| compound | symmetry | expt. | functional | volume [Å³ per atom] |
|---|---|---|---|---|
| SnC₃Si₂₀ | P3m1 | - | GFN1-xTB (tight binding) | 19.3 |
| MgGeO₃ | C2/m | MgGeO3 (C2/c): volume 10.88 Å³/atom (293 K, diffraction) | rigid-ion Morse (force field) | 11.1 |
| CrB-type SrSi | - | volume 27.64 Å³/atom (diffraction) | PBE | 27.8 |
| PtPdF₈ | C2 | - | PET-MAD-S 1.6 (machine-learned potential) | 12.7 |
| CoNiAl2 | P21 | - | PET-OMat-S (machine-learned potential) | 12.2 |
| TaV4WC6 | P-6 | - | PBEsol | 9.7 |
| Cs₂SeBr₆ | Fm3̄m | - | r2SCAN | 35.7 |
| MnP | Pnma | volume 12.34 Å³/atom (diffraction) | LDA | 11.3 |
| CrNbO₄ | I4̄m2 | - | r2SCAN | 12.0 |
| Nb₂W₂MoS₁₀ | Cm | - | r²SCAN+D3(BJ) | 18.3 |
| Sn3S2Se4 | Cm | - | PBE+D3(BJ) | 24.6 |
| Hf₂VC₃ | C2/m | - | PET-OMat-S (machine-learned potential) | 11.4 |
| 2H-Ge | - | Ge (Fd-3m): volume 22.63 Å³/atom (diffraction) | RPBE | 24.8 |
| ordered TiGe₀.₅Si₁.₅ | C2 | - | PET-OMat-S (machine-learned potential) | 14.6 |
| Ga3B2As4Sb | R3m | - | MACE-MPA-0+D3(BJ) (machine-learned potential) | 19.7 |
| NiSn | Pnma | NiSn (P63/mmc): volume 18.18 Å³/atom (diffraction) | LDA | 15.8 |
| SeS | P2 | - | LDA | 21.6 |
| ordered Cd₀.₈Hg₀.₂Te | R3m | - | Stillinger-Weber (force field) | 33.9 |
| ScYN₂ | P4/mmm | - | PBE | 13.2 |
| Ge₅Si₂C | P3m1 | - | PET-OMAD-S (machine-learned potential) | 19.0 |
| Bi₃SbSTe₅ | P1 | - | PET-OMat-S+D3(BJ) (machine-learned potential) | 32.3 |
| HfTaNbC₃ | I4mm | - | MACE-MPA-0 (machine-learned potential) | 11.7 |
| chalcopyrite-type ZnSiP₂ | - | - | PBEsol | 18.7 |
| NaScSi₂O₆ | C2/c | volume 11.38 Å³/atom (diffraction) | PBEsol | 11.4 |
| TaSi₃C₂Ge₂ | P3m1 | - | MACE-MPA-0 (machine-learned potential) | 16.0 |
| ZrNb₂Ga₉ | C2/m | - | PET-OMat-S (machine-learned potential) | 16.6 |
| CuSn₄ | Ccce | - | WC | 23.9 |
| rutile SnO₂ | P4₂/mnm | volume 11.91 Å³/atom (diffraction) | MACE-MPA-0+D3(BJ) (machine-learned potential) | 12.3 |
| Pb2SSe | R-3m | - | PET-OMat-S (machine-learned potential) | 28.5 |
| YCo2B2 | I4/mmm | volume 11.84 Å³/atom (diffraction) | PET-OMat-S (machine-learned potential) | 11.9 |
| Fe₂PtPd | Pmmm | - | PET-OMat-S (machine-learned potential) | 13.1 |
| AgAu₃As₄O₁₂ | C2 | - | PBE | 21.4 |